Simulation summary

According to PET-OMat-S (machine-learned potential), Fe2Mn3 (I4/mmm) (remark: not the ground state) has a volume of 11.1 Å³/atom. According to DFT-PBEsol, trigonal PbCdS2 (lead cadmium sulfide) (P3m1) has a volume of 29.1 Å³/atom. At the MS2 level, a sheet of TiPbSe2Te2 (on the lattice of TiSnSe2Te2) (remark: doubtful) shows a work function of 5.32 eV. According to DFT-PBEsol, orthorhombic Fe2CoNi3B6 (iron cobalt nickel boride) (Amm2) has a density of states within about 0.4 eV of the Fermi level of 0.483 states/eV per atom, a spin polarisation near the Fermi level of -10.40 % and a largest spin moment on one atom of 1.008 μB. According to DFT (LDA), cubic MnCoS (manganese cobalt sulfide) (F-43m) has a net magnetic moment of 1.33 μB/atom. At the DFT (r2SCAN) level, trigonal Hf2NbO6 (hafnium niobium oxide) (P-3m1) (+3% biaxial strain in the (0001) plane) shows a strain normal to the (0001) plane of -3.752 %. According to DFT-PBEsol, a two-dimensional (2D) nanosheet of SnPtS4 (tin platinum sulfide) (+3% uniaxial strain along a shortest lattice vector, other dimensions held) has a hole mass (harmonic mean over directions) of 0.498 m_e, an energy relative to the unstrained cell of 8.531 meV/atom and a uniaxial stress, positive in tension of 2.495 N/m. At the r2SCAN+D3(BJ) level, tetragonal In2AsSb (P-4m2) shows a theoretical band gap of 0.00 eV. As measured, InAs0.50Sb0.50 (alloy, zinc blende, F-43m) has a band gap of 0.11 eV (film, 5 K, magneto-infrared transmission). According to DFT-PBE, cubic MoLaMnTlO6 (F-43m) has a formation energy of -1.95 eV/atom. According to DFT-PBE, Nb5Ge3 (I4/mcm) (-2% biaxial strain in the (001) plane) has a density of states within about 0.4 eV of the Fermi level of 0.433 states/eV per atom, an energy relative to the unstrained cell of 15.19 meV/atom and a mean in-plane stress, positive in tension of -7.311 GPa. According to DFT-PBEsol, rhombohedral CuAlO2 (copper aluminum dioxide) (R-3m) has a volume of 9.2 Å³/atom. Experiment gives it a volume of 10.04 Å³/atom (diffraction). According to HSE06@PBE, WZ aluminium arsenide (on the lattice of GaAs) has a theoretical band gap of 2.37 eV. In the lab, unstrained AlAs (F-43m) shows a band gap of 2.17 eV (298 K). At the DFT-PBEsol level, orthorhombic LiAlPb2O6 (lithium aluminum lead oxide) (Pmm2) (remark: doubtful: it includes the strain energy of another functional's geometry) shows a formation energy of -1.33 eV/atom. At the DFT-PBEsol level, cubic BaSnO3 (Pm-3m) shows a mean electron effective mass of 0.16 m_e. Measurements on BaSnO3 (cubic perovskite, Pm-3m) find an electron mass of 0.19 m_e (film, 1.6e+19 carriers per cm³, at or below this carrier density). At the DFT-PBE level, WZ indium monophosphide (+2% biaxial strain in the (0001) plane) shows a theoretical band gap of 0.60 eV. When InP (P63mc) is measured, the band gap is 1.42 eV (nanostructure, 300 K, photoluminescence). According to DFT-PBEsol, TaW4 (C2/m) (+1.2% biaxial strain in the (001) plane) has a density of states within about 0.2 eV of the Fermi level of 0.379 states/eV per atom, an energy relative to the unstrained cell of 6.978 meV/atom and a mean in-plane stress, positive in tension of 5.759 GPa. At the DFT-PBEsol level, a sheet of La2GeBr2 (+2.4% biaxial strain in its plane) shows an energy relative to the unstrained cell of 8.322 meV/atom and a mean in-plane stress, positive in tension of 1.673 N/m. According to MACE-MPA-0 (machine-learned potential), GaAlNSb (Pmm2) (remark: doubtful: it relaxed to a cell whose proportions differ from the given one's by over 8%; without LO-TO splitting) has a highest zone-center phonon frequency of 616 cm-1. At the DFT-PBEsol level, Hg2ZnS2Se (I-4m2) shows a formation energy of -0.36 eV/atom. According to HSE06@PBE, Sn4S3Se (Imm2) (-3% uniaxial strain along [100]) (remark: doubtful: the k-points may have missed a band edge, or a crossing of bands) has a theoretical band gap of 0.53 eV. When SnS0.75Se0.25 (alloy, orthorhombic, Pnma) is measured, the smallest direct gap is 1.2 eV (film, UV-Vis transmission). According to PBE0@PBE, orthorhombic SnGe2SiO8 (Pmmm) has a theoretical band gap of 3.90 eV. According to DFT-PBE, theta-dinickel silicide (P63/mmc) (at 5 GPa) has a density of states within about 0.2 eV of the Fermi level of 0.549 states/eV per atom. At the DFT (r2SCAN) level, NaCoF3 (Pnma) shows a theoretical gap between filled and empty bands at the mesh's k-points, which can be wider than the band gap (0 if under 0.1 eV) of 1.88 eV. At the PBE+D3(BJ) level, moncheite (platinum ditelluride) (+2% biaxial strain in the (10-10) plane) shows a lowest optical phonon at the zone centre (negative if imaginary) of 95.80 cm⁻¹.